Computed values

GGA-PBEsol run on TaIr (Cmcm, orthorhombic) finished: average volume per atom = 16.1 Å3/atom; vs experimental value: TaIr (Pmma): volume 15.47 Å³/atom (diffraction)
r2SCAN+D4 run on InGa₃P₂As₂ (P3m1, trigonal), 1 GPa finished: average volume per atom = 22.3 Å3/atom
DFT-LDA run on In3Ga2PAs4 (Imm2) finished: average volume per atom = 24.8 Å3/atom
GGA-PBEsol run on Cs₂MoOBr₅ (I4mm, tetragonal), ε_biax = -3% in the (001) plane finished: average volume per atom = 31.8 Å3/atom
DFT-LDA run on MgZnO₂ (P-6m2, hexagonal) finished: average volume per atom = 11.0 Å3/atom
PET-OMat-S (machine-learned potential) run on Fe₃InAl₂ (P4/mmm, tetragonal) finished: average volume per atom = 13.5 Å3/atom
r2SCAN meta-GGA run on Ta5Co (Cmmm) finished: average volume per atom = 16.8 Å3/atom
HSE06 hybrid DFT run on wolframite-type ScTaO4 (P2/c), -2% uniaxial strain along [010] finished: average volume per atom = 11.5 Å3/atom
HSE12s run on LaYSeS (R3m, rhombohedral) finished: average volume per atom = 24.4 Å3/atom
r2SCAN meta-GGA run on Cu₂AlBSe₄ (I-4, tetragonal) finished: average volume per atom = 19.2 Å3/atom
HSE06 hybrid DFT run on TiPtAu (P4/nmm, tetragonal) finished: average volume per atom = 16.1 Å3/atom
GGA-PBEsol run on PtPd₂Zn (Pmmm, orthorhombic) finished: average volume per atom = 14.3 Å3/atom
SCAN run on BaCaHg2Al2 (P-3m1) finished: average volume per atom = 26.2 Å3/atom
MACE-MPA-0 (machine-learned potential) run on SrAlB₂O₆ (R-3, rhombohedral) finished: average volume per atom = 11.5 Å3/atom
r2SCAN meta-GGA run on LaAs₂O₄I (P4/mmm, tetragonal) finished: average volume per atom = 16.6 Å3/atom
PBEsol+D3(BJ) run on Ba₃SnS₄ (Pmm2, orthorhombic), 6 GPa finished: average volume per atom = 24.9 Å3/atom
HSE06 hybrid DFT run on BaY₂ZnSe₅ (I4/mcm, tetragonal) finished: average volume per atom = 25.3 Å3/atom
r2SCAN+D3(BJ) run on Ti2TaAl9 (Fmmm) finished: average volume per atom = 15.4 Å3/atom
PET-MAD-S 1.6+D3(BJ) (machine-learned potential) run on BaPbS₂ (R-3m, rhombohedral) finished: average volume per atom = 29.3 Å3/atom
r2SCAN-L run on In₂Se (P-3m1, trigonal) finished: average volume per atom = 28.7 Å3/atom
r2SCAN meta-GGA run on HfTiNb₈ (Cmmm, orthorhombic), ε_biax = +1.5% in the (010) plane finished: average volume per atom = 18.4 Å3/atom
PET-OMat-S (machine-learned potential) run on Al3Au4Sn (Im-3m) finished: average volume per atom = 18.3 Å3/atom
r2SCAN+D4 run on Sr₄BaO₅ (I4/mmm, tetragonal) finished: average volume per atom = 18.0 Å3/atom
DFT-LDA run on AgBS2 (C2/m) finished: average volume per atom = 16.9 Å3/atom